Calculated properties

formula; space group; case; functional; remark; result; measured
WTi3O8; C2/m; (001) in-plane biaxial strain of +2%; r²SCAN; doubtful: the average over energy may be far from the value at the Fermi level itself, and can even change the other way; "electronic density of states near the Fermi level (within about 0.4 eV) 0.368 states/eV per atom; spin polarization near the Fermi level 63.63 %"; -
MoRe2O9; P4/mmm; (100) in-plane biaxial strain of +2%; PBE; doubtful; electronic density of states near the Fermi level (within about 0.4 eV) 0.185 states/eV per atom; -
AuAg9InSb; Pm; -; r²SCAN; -; electronic density of states near the Fermi level (within about 0.4 eV) 0.245 states/eV per atom; -
Au9In2Sn; P-3m1; -; WC; -; electronic density of states near the Fermi level (within about 0.4 eV) 0.314 states/eV per atom; -
TiTaNbC3; Pm; sheared by +4.5% between the [001] and [100] axes; WC; -; electronic density of states near the Fermi level (within about 0.4 eV) 0.329 states/eV per atom; -
ZrWN2; P-6; (0001) in-plane biaxial strain of -2%; PBEsol; -; "electronic density of states near the Fermi level (within about 0.4 eV) 0.155 states/eV per atom; strain energy 18.41 meV per atom; mean in-plane stress (negative in compression) -12.98 GPa"; -
WMo2N3; P-6m2; uniaxial strain ∥ [0001]: -3%, transverse dimensions constant; PBEsol; -; "electronic density of states near the Fermi level (within about 0.4 eV) 0.420 states/eV per atom; σ (uniaxial, tension positive) -27.21 GPa"; -
Al8C3Sn3; C2/m; -; PBEsol; doubtful: the k-mesh, or the interpolation on it, may be too coarse; electronic density of states near the Fermi level (within about 0.4 eV) 0.259 states/eV per atom; -
ScMn6Sn3Si3; P-6m2; +2.4% biaxial strain in the (0001) plane, other dimensions held; PBEsol; -; "electronic density of states near the Fermi level (within about 0.4 eV) 0.588 states/eV per atom; spin polarization near the Fermi level 1.31 %; maximum atom-resolved spin moment 2.126 μB; strain energy 17.12 meV per atom; mean in-plane stress (negative in compression) 7.630 GPa"; -
Fe2In; Cmmm; -; r2SCAN+rVV10; not the ground state; "electronic density of states near the Fermi level (within about 0.4 eV) 0.488 states/eV per atom; maximum atom-resolved spin moment 2.644 μB"; -
LiV2O4; Fd-3m; -3% [001] uniaxial strain; PBEsol; -; "electronic density of states near the Fermi level (within about 0.4 eV) 0.645 states/eV per atom; spin polarization near the Fermi level 61.54 %; maximum atom-resolved spin moment 0.922 μB; strain energy 3.944 meV per atom; σ (uniaxial, tension positive) -4.109 GPa"; -
SnGe7C4; Cm; -; LDA; -; electronic density of states near the Fermi level (within about 0.4 eV) 0.124 states/eV per atom; -
MoSi7C8; R3m; -; LDA; -; electronic density of states near the Fermi level (within about 0.4 eV) 0.121 states/eV per atom; -
WMoTe4; P21/m; +3.6% uniaxial strain along [100]; optB88-vdW; doubtful: the average over energy may be far from the value at the Fermi level itself, and can even change the other way; electronic density of states near the Fermi level (within about 0.4 eV) 0.371 states/eV per atom; -
WMoB4; P-3m1; P-3m1 ordering, 14% unlike pairs; PBE; -; electronic density of states near the Fermi level (within about 0.4 eV) 0.287 states/eV per atom; -
WMoS4; Pm; (001) in-plane biaxial strain of +1.2%; GFN1-xTB (tight binding); -; electronic density of states near the Fermi level (within about 0.4 eV) 0.346 states/eV per atom; -
TaMn2; P63/mmc; -; LAK; -; "electronic density of states near the Fermi level (within about 0.4 eV) 0.728 states/eV per atom; spin polarization near the Fermi level 35.60 %"; -
CaCdZn10; P6/mmm; +2.4% [11-20] uniaxial strain; LDA; -; electronic density of states near the Fermi level (within about 0.4 eV) 0.331 states/eV per atom; -
B2 MnHg; -; -; revTPSS; -; "electronic density of states near the Fermi level (within about 0.4 eV) 0.549 states/eV per atom; maximum atom-resolved spin moment 3.877 μB"; ordered moment = 3.7 μB (powder, for Mn, neutron diffraction)
Mo3SnSe8; P-6m2; -; rev-vdW-DF2; -; electronic density of states near the Fermi level (within about 0.4 eV) 0.221 states/eV per atom; -
NbMo2ReS8; P3m1; -; PBE+D3(BJ); -; "electronic density of states near the Fermi level (within about 0.4 eV) 0.380 states/eV per atom; spin polarization near the Fermi level 9.12 %; maximum atom-resolved spin moment 0.341 μB"; -
ZrNb2N3; P-62m; -; optB88-vdW; -; electronic density of states near the Fermi level (within about 0.4 eV) 0.341 states/eV per atom; -
ZrFe6Ge6; P6/mmm; ε_biax = +2.4% in the (11-20) plane, all other strains zero; LDA (VWN); -; "electronic density of states near the Fermi level (within about 0.4 eV) 0.964 states/eV per atom; spin polarization near the Fermi level -25.17 %; maximum atom-resolved spin moment 1.959 μB"; unstrained ZrFe6Ge6 (P6/mmm): ordered moment = 1.96 μB (for Fe, 2 K, powder neutron diffraction)
NbW3S8; Cm; -; r2SCAN+D3(BJ); -; electronic density of states near the Fermi level (within about 0.4 eV) 0.283 states/eV per atom; -